Computed values

K3RuO4 in #2 by r²SCAN => atomic volume 17 Å3/atom
tetragonal sodium thioantimonate by r²SCAN => atomic volume 23 Å3/atom [expt.: volume 23.39 Å³/atom (diffraction)]